Computed values

lanthanum manganese nitride La5Mn3N8 (space group Pmmm, No. 47), transition: Néel by r2SCAN linear response -> molecular-field Néel point from a linear-response calculation 843 K, paramagnetic Curie temperature θp from linear-response theory -939 K, linear-response magnon bandwidth W 124 meV, spin-wave velocity vsw from linear-response theory 49.0 km s⁻¹
Cr-Ru-Cu-Al compound Cr8Ru16CuAl7 (space group Fm-3m, No. 225), double counting: fixed, bands: r2scan, kelvin: 600 by r2SCAN+DMFT at 600 K with a fixed double counting, paramagnetic -> calculated paramagnetic-phase band gap from dynamical mean-field theory 0.0 eV, max. long-lived local moment mz (DMFT, PM phase) 1.01 μB, maximum root-mean-square z component of the instantaneous local moment in DMFT 2.15 μB
carbon dioxide (CO2) (space group P212121, No. 19) by optB86b-vdW -> ΔEf -1.11 eV atom⁻¹
Co2MnO5(OH) (space group Pmn21), (010) surface by r2SCAN+rVV10 -> γ_surf 1.41 J/m2
GeTa2Te6 (space group C2/m, No. 12), no spin by r2SCAN+rVV10 -> theoretical density 8.20 g cm⁻³, E_coh 4.28 eV atom⁻¹, DOS at the Fermi level 0.359 per eV per atom
Zr5Pt3C (space group P63/mcm) by r2SCAN meta-GGA -> net spin moment 0.00 μB per atom
ZrSi2N4 (space group P-3m1, No. 164) by r2SCAN meta-GGA -> ΔEf -1.20 eV atom⁻¹
ZrGe2N4 (space group R-3, No. 148) by r2SCAN meta-GGA -> theoretical density 5.02 g cm⁻³, energy relative to competing phases 100 meV per atom, E_coh 5.27 eV atom⁻¹
gallium titanium oxide Ga2TiO2 (space group P21, No. 4) by r2SCAN meta-GGA -> ΔEf -1.79 eV atom⁻¹
zinc scandium oxide ZnScO (space group P4/nmm, No. 129) by r2SCAN meta-GGA -> atomic volume 15.8 Å³/atom
rubidium palladium selenide Rb2PdSe2 (space group Immm, No. 71) by r2SCAN+rVV10 -> ΔEf -1.05 eV atom⁻¹
Sr3MoTe5 (space group Pma2) by r2SCAN meta-GGA -> atomic volume 34.6 Å³/atom
aluminium phosphate (AlPO4) (space group P-1, No. 2) by r2SCAN meta-GGA -> net spin moment 0.00 μB per atom
V2Fe4BeSi (space group P4/mmm), (101) surface, no spin by DFT (PBEsol) -> γ_surf 3.73 J/m2
Pd-Hg-Pb compound Pd2HgPb (space group Fm-3m, No. 225) by r2SCAN+rVV10 -> theoretical density 13.97 g cm⁻³, energy relative to competing phases 51 meV per atom, E_coh 3.41 eV atom⁻¹, DOS at the Fermi level 0.30 per eV per atom
zirconium titanate (ZrTiO4) (space group C2/m, No. 12) by HSE06 hybrid DFT -> calculated band-gap energy 5.03 eV [experimental value: ZrTiO4 (alloy, Pbcn): band gap = 3.65 eV (diffuse reflectance at room temperature)]
hafnium niobium oxide HfNb2O5 (space group I-4m2, No. 119) by r2SCAN meta-GGA -> net spin moment 0.00 μB per atom
Mg2ZrAu (space group P-3m1) by r2SCAN meta-GGA -> theoretical density 6.71 g cm⁻³, energy relative to competing phases 140 meV per atom, E_coh 3.41 eV atom⁻¹, DOS at the Fermi level 0.48 per eV per atom
cobalt aluminum oxide CoAl3O6 (space group R32, No. 155) by r2SCAN, quasi-harmonic to first order -> mean linear thermal expansion coefficient at 300 K from r2SCAN 5.2 ppm/°C, linear thermal expansivity α averaged from 300 K to 1000 K using the r2SCAN meta-GGA 7.2 ppm/°C, Grüneisen γ (300 K, r²SCAN) 1.27, (∂P/∂T)_V at 300 K (r2SCAN) 3.95 MPa/K
Sr3BiMnFeSb2O12 (space group Cc, No. 9), (100) slab by r2SCAN meta-GGA -> γ_surf 1.10 J/m2
lanthanum tantalum niobium nitride LaTa2NbN6 (space group P-1, No. 2) by r2SCAN meta-GGA -> calculated Eg^dir 1.93 eV
Ru-Au compound Ru3Au5 (space group Pmmn, No. 59) by r2SCAN meta-GGA -> ΔEf 0.05 eV atom⁻¹
rubidium lithium iron oxide RbLiFe2O4 (space group R3, No. 146) by r2SCAN+U -> atomic volume 15.5 Å³/atom
chromium silicide Cr2Si (space group Cmcm, No. 63) by r2SCAN meta-GGA -> theoretical density 5.77 g cm⁻³, energy relative to competing phases 63 meV per atom, E_coh 4.01 eV atom⁻¹, DOS at the Fermi level 0.54 per eV per atom